formula, symmetry, case, method, remark, result, observed
Ge3Si3N8, "Pm, No. 6", "substitutional aluminum on the germanium site (AlGe) (site 2 of 3), 1 of 6 replaced", DFT (LDA), doubtful, total spin magnetic moment of the cell 0.000 μB; maximum spin magnetic moment on a single atom 0.000 μB, -
theta-Al2O3, -, "(100)-oriented surface, thickness t = 17.2 Å", HSE06@PBE, -, theoretical E_g 6.18 eV, "bulk Al2O3 (θ, C2/m): band gap 7.4 eV"
SnAuCu, "I4/mmm, No. 139", "(001)-oriented surface, thickness t = 13.0 Å", DFT-PBE, -, electronic density of states near the Fermi level (within about 0.2 eV) 0.340 states/eV per atom, -
NiCoGeSi, "Pmc2_1, No. 26", "(010)-oriented surface, thickness t = 17.5 Å", SevenNet-0 (machine-learned potential), -, surface energy γ 1.66 J/m^2, -
ThOS, "P4/nmm, No. 129", -, DFT (r2SCAN), -, atomic volume 17.9 Å3/atom, "volume 17.62 Å³/atom (100 K, diffraction)"
SnTiPb2O6, "I4mm, No. 107", "substitutional fluorine on the oxygen site (FO) (next to 1 Sn), 16.7% F doping", DFT-PBE, -, cell length a 5.566 Å; cell length c 10.52 Å; mean nearest-neighbor distance d_NN of the dopant site 2.262 Å; ΔV_atom/V_atom 9.305 %, -
In2GaS4, P3m1, "neutral S vacancy (next to 3 In), 28-atom cell, from the pure elements", DFT (LDA), doubtful: it includes the strain energy of another functional's geometry, formation energy 0.54 eV, -
SnCuO2, "P4mm, No. 99", "isolated sheet, 3 monolayers", DFT (r2SCAN), doubtful, work function φ 5.08 eV, -
BaMg14Ga, Amm2, "Cd substituting for Mg (site 1 of 7), 1 in 28", DFT (LDA), -, electronic density of states near the Fermi level (within about 0.4 eV) 0.469 states/eV per atom, -
MnP-type NiSi, -, "(100)-oriented surface, thickness t = 10.2 Å", DFT-PBE, -, work function φ 4.69 eV, NiSi (Pnma): work function 4.82 eV
Cd12S10TeSe, P1, -, MS2, -, directional harmonic mean hole mass ⟨1/m_h*⟩⁻¹ 0.404 m0, -
scheelite-type CrYO4, -, "(001)-oriented surface, thickness t = 5.6 Å", DFT-PBEsol, -, net magnetic moment μ 0.17 Bohr magnetons per atom, -
Suzuki-type Li6MgCl8, Fm-3m, "neutral Cl vacancy (5-fold site), 30-atom cell, from the pure elements", DFT-PBE, doubtful: it includes the strain energy of another functional's geometry, formation energy 4.43 eV, -
ZrNF, "P2_1/c, No. 14", "(001)-oriented surface, thickness t = 5.3 Å", DFT-PBEsol, -, ionization potential 2.95 eV, -
Cs2LiSbI4Br2, Pm, -, r2SCAN+D3(BJ), doubtful: it includes the strain energy of another functional's geometry, enthalpy of formation -1.42 eV atom⁻¹, -
Al3Mg, "Cmmm, No. 65", "substitutional gallium on the magnesium site (GaMg), 1 of 8 replaced", DFT-PBE, doubtful, energy of substitution -0.15 eV, -